Simulation summary

In the lab, Sc2O3 (Ia-3) at ambient pressure shows a refractive index of 1.96 (polycrystal, at 1060 nm). Within r2SCAN, Sc2O3 (space group P63mc, #186) (at 12 GPa) is found to have an onset of strong absorption (10 per μm) of 2.942 eV, a reflectance at 589 nm of 17.88 %, a refractive index at 589 nm of 2.465, an extinction coefficient at 589 nm of 0.001, a refractive index at 193 nm of 2.794 and an extinction coefficient at 193 nm of 1.115.
Ag2HgSiS2Te2 (space group Aem2) was studied in PBEsol, where its onset of strong absorption (10 per μm) equals 1.664 eV, its reflectance at 589 nm equals 35.55 %, its refractive index at 589 nm equals 3.600, its extinction coefficient at 589 nm equals 1.089, its refractive index at 193 nm equals 1.656 and its extinction coefficient at 193 nm equals 1.867.
Within HSE12, Al4CaBaO8 (space group Pm, #6) (-2.25% biaxial strain in the (100) plane, other dimensions held) is found to have an onset of strong absorption (10 per μm) of 7.692 eV, a reflectance at 589 nm of 7.138 %, a refractive index at 589 nm of 1.729, an extinction coefficient at 589 nm of 0.000, a refractive index at 193 nm of 1.918 and an extinction coefficient at 193 nm of 0.000.
In experiments on Bi2O3 (P21/c), the refractive index is 2.45 (at 589 nm). Within HSE06, epsilon-Bi2O3 is found to have an onset of strong absorption (10 per μm) of 4.127 eV, a reflectance at 589 nm of 15.84 %, a refractive index at 589 nm of 2.322, an extinction coefficient at 589 nm of 0.000, a refractive index at 193 nm of 2.463 and an extinction coefficient at 193 nm of 1.532.
Zr2PtS6 (space group P-31m) was studied in r2SCAN+D3(BJ), where its onset of strong absorption (10 per μm) equals 1.718 eV, its reflectance at 589 nm equals 39.31 %, its refractive index at 589 nm equals 3.747, its extinction coefficient at 589 nm equals 1.471, its refractive index at 193 nm equals 1.827 and its extinction coefficient at 193 nm equals 1.688.
Within DD-r2SCANH, CdCu2SiS4 (space group I-42m, #121) is found to have an onset of strong absorption (10 per μm) of 3.590 eV, a reflectance at 589 nm of 20.23 %, a refractive index at 589 nm of 2.635, an extinction coefficient at 589 nm of 0.000, a refractive index at 193 nm of 2.647 and an extinction coefficient at 193 nm of 1.605.
Within v2-sregTM, Cd3HgS4 (space group Amm2) (-1.5% biaxial strain in the (010) plane) is found to have an onset of strong absorption (10 per μm) of 2.505 eV, a reflectance at 589 nm of 20.73 %, a refractive index at 589 nm of 2.633, an extinction coefficient at 589 nm of 0.296, a refractive index at 193 nm of 2.244 and an extinction coefficient at 193 nm of 1.481.
Within PBEsol, tetragonal SnSrO3 (space group I4/mcm, #140) (-1.2% uniaxial strain along [110]) is found to have an onset of strong absorption (10 per μm) of 3.387 eV, a reflectance at 589 nm of 15.05 %, a refractive index at 589 nm of 2.268, an extinction coefficient at 589 nm of 0.005, a refractive index at 193 nm of 2.488 and an extinction coefficient at 193 nm of 0.750.
Within r2SCAN, TiPbGeO5 (space group C2/c, #15) (at 16 GPa) is found to have an onset of strong absorption (10 per μm) of 2.916 eV, a reflectance at 589 nm of 19.01 %, a refractive index at 589 nm of 2.546, an extinction coefficient at 589 nm of 0.001, a refractive index at 193 nm of 2.228 and an extinction coefficient at 193 nm of 1.135.
In the lab, Xe (solid, Fm-3m) shows a refractive index of 1.49 (40 K). Within LDA, Xe (space group Fm-3m) is found to have an onset of strong absorption (10 per μm) of 6.766 eV, a reflectance at 589 nm of 7.714 %, a refractive index at 589 nm of 1.769, an extinction coefficient at 589 nm of 0.000, a refractive index at 193 nm of 2.275 and an extinction coefficient at 193 nm of 0.113.
InS (space group Pnnm) (+1.12% shear strain between [010] and [100]) was studied in PBEsol, where its onset of strong absorption (10 per μm) equals 1.772 eV, its reflectance at 589 nm equals 36.09 %, its refractive index at 589 nm equals 3.915, its extinction coefficient at 589 nm equals 0.587, its refractive index at 193 nm equals 1.754 and its extinction coefficient at 193 nm equals 2.203.
Within r2SCAN, orthorhombic perovskite InBiO3 (space group Pna21, #33) (+2.25% biaxial strain in the (100) plane) is found to have an onset of strong absorption (10 per μm) of 3.591 eV, a reflectance at 589 nm of 17.70 %, a refractive index at 589 nm of 2.453, an extinction coefficient at 589 nm of 0.000, a refractive index at 193 nm of 1.969 and an extinction coefficient at 193 nm of 1.456.
Be7HgS5Se3 (space group P3m1, #156) was studied in DD-r2SCANH, where its onset of strong absorption (10 per μm) equals 4.950 eV, its reflectance at 589 nm equals 16.85 %, its refractive index at 589 nm equals 2.393, its extinction coefficient at 589 nm equals 0.000, its refractive index at 193 nm equals 3.151 and its extinction coefficient at 193 nm equals 0.574.
In experiments on Li2O (Fm-3m), the refractive index is 1.64 (at 590 nm). Within r2SCAN, Li2O (space group I41/amd, #141) is found to have an onset of strong absorption (10 per μm) of 4.239 eV, a reflectance at 589 nm of 8.208 %, a refractive index at 589 nm of 1.803, an extinction coefficient at 589 nm of 0.001, a refractive index at 193 nm of 1.864 and an extinction coefficient at 193 nm of 1.236.
Within PBEsol, SrN6 (space group P21/m, #11) is found to have an onset of strong absorption (10 per μm) of 4.293 eV, a reflectance at 589 nm of 13.60 %, a refractive index at 589 nm of 2.168, an extinction coefficient at 589 nm of 0.000, a refractive index at 193 nm of 0.554 and an extinction coefficient at 193 nm of 1.746.
Within MS0, Mg2SnCdO4 (space group Pmm2, #25) is found to have an onset of strong absorption (10 per μm) of 1.570 eV, a reflectance at 589 nm of 20.01 %, a refractive index at 589 nm of 2.353, an extinction coefficient at 589 nm of 0.725, a refractive index at 193 nm of 1.767 and an extinction coefficient at 193 nm of 0.956.
Within rev-vdW-DF2, AuAgCl4 (space group C2/m, #12) is found to have an onset of strong absorption (10 per μm) of 0.857 eV, a reflectance at 589 nm of 22.09 %, a refractive index at 589 nm of 2.742, an extinction coefficient at 589 nm of 0.273, a refractive index at 193 nm of 2.501 and an extinction coefficient at 193 nm of 1.108.
Mg2HgZnS4 (space group Cm) (+3% biaxial strain in the (010) plane) was studied in DD-RSH-CAM, where its onset of strong absorption (10 per μm) equals 3.488 eV, its reflectance at 589 nm equals 15.26 %, its refractive index at 589 nm equals 2.282, its extinction coefficient at 589 nm equals 0.000, its refractive index at 193 nm equals 2.595 and its extinction coefficient at 193 nm equals 0.584.
Within r2SCAN, Sc2Y5LaO12 (space group P1, #1) (at 6 GPa) is found to have an onset of strong absorption (10 per μm) of 5.505 eV, a reflectance at 589 nm of 11.54 %, a refractive index at 589 nm of 2.029, an extinction coefficient at 589 nm of 0.000, a refractive index at 193 nm of 2.729 and an extinction coefficient at 193 nm of 0.733.
Within M06-HF, monoclinic BiSrO3 (+3% biaxial strain in the (010) plane, other dimensions held) is found to have an onset of strong absorption (10 per μm) of 7.500 eV, a reflectance at 589 nm of 9.608 %, a refractive index at 589 nm of 1.898, an extinction coefficient at 589 nm of 0.000, a refractive index at 193 nm of 2.274 and an extinction coefficient at 193 nm of 0.000.
Ca2Si3O8 (space group C2/m, #12) (+1% biaxial strain in the (001) plane) was studied in r2SCAN, where its onset of strong absorption (10 per μm) equals 6.751 eV, its reflectance at 589 nm equals 7.704 %, its refractive index at 589 nm equals 1.768, its extinction coefficient at 589 nm equals 0.000, its refractive index at 193 nm equals 2.055 and its extinction coefficient at 193 nm equals 0.104.
Within HSE06, SrGe3Te4 (space group Pm) is found to have an onset of strong absorption (10 per μm) of 1.369 eV, a reflectance at 589 nm of 46.65 %, a refractive index at 589 nm of 4.148, an extinction coefficient at 589 nm of 2.144, a refractive index at 193 nm of 1.352 and an extinction coefficient at 193 nm of 2.117.
Li2Pb2STeF2 (space group P4mm, #99) (on the lattice of Ba2Li2STeF2) was studied in B3LYP, where its onset of strong absorption (10 per μm) equals 3.478 eV, its reflectance at 589 nm equals 19.99 %, its refractive index at 589 nm equals 2.617, its extinction coefficient at 589 nm equals 0.000, its refractive index at 193 nm equals 1.393 and its extinction coefficient at 193 nm equals 1.786.
BaLa2PbO6 (space group R-3) was studied in HSE06, where its onset of strong absorption (10 per μm) equals 4.592 eV, its reflectance at 589 nm equals 10.87 %, its refractive index at 589 nm equals 1.984, its extinction coefficient at 589 nm equals 0.000, its refractive index at 193 nm equals 2.469 and its extinction coefficient at 193 nm equals 0.338.